[r²SCAN] Ba5O4(O2) in No. 8: density = 5.84 g/cm³, cohesive energy = 5.04 eV/atom
[r2SCAN+U] Li3CoF5 in No. 4: largest atomic moment = 2.64 μB, magnetisation = 0.00 T, lead of parallel spins over the best other order = -1 meV per magnetic atom
[r2SCAN, from the optical spectrum] BaCaPt in No. 62, wavelength: 633, thickness: 10: plasma energy of the free electrons = 2.22 eV
[r2SCAN+rVV10] PtP2H2 in No. 61: calculated least direct gap = 1.57 eV
[r2SCAN+rVV10] NaMgPO4 in No. 62: formation energy = -2.75 eV/atom
[r²SCAN] OsSi4P4 in No. 1: density = 4.66 g/cm³, energy above competing phases = -75 meV/atom, cohesive energy = 4.86 eV/atom
[DD-r2SCANH with spin-orbit coupling] Sb2O3 in No. 62: calculated band gap = 4.89 eV; vs experimental value: Sb2O3 (Fd-3m): optical gap 4.0 eV (roughly, for indirect transitions, at an unstated temperature, by optical measurements)
[r2SCAN+rVV10] Pt2Al in No. 62: volume = 14.4 Å³/atom
[HSE06] ZnBe4Se5 in No. 160: calculated band gap = 3.40 eV
[r2SCAN, of the electrons alone, at long wavelengths] K2HfO3 in No. 36: birefringence = 0.105, refractive index = 1.701
[r²SCAN] LiBiTe2 in No. 141: density-of-states mass of the electrons = 0.72 mₑ, electron mass in the lightest direction in r2SCAN = 0.06 mₑ, electron mass in the heaviest direction in r2SCAN = 0.87 mₑ, electrons' distance to the next band at their edge = 0.20 eV, density-of-states mass of the holes = 2.04 mₑ, hole mass in the lightest direction = 0.40 mₑ
[r²SCAN] Zn2GaSbN4 in No. 7: volume = 12.4 Å³/atom